Formula  Symmetry  Case  Method  Calculated smallest direct gap [eV]  measured
Sr3SiO  Pnma  strained +6.75% in shear between [010] and [001]  PBEsol0  1.339  Sr3SiO (Pnma): optical gap 0.84 eV (from a Tauc plot for a direct gap, at room temperature, by diffuse reflectance, on a pressed powder)
Ag4Tl4S6TeSe  P1  -  HSE06  0.272  -
InCuTiCl6  P312  (0001) plane strained biaxially by -1.5%  LDA  0.583  -
Ba3SSe2  P-3m1  (11-20) plane strained biaxially by +2%  PBEsol0  3.641  -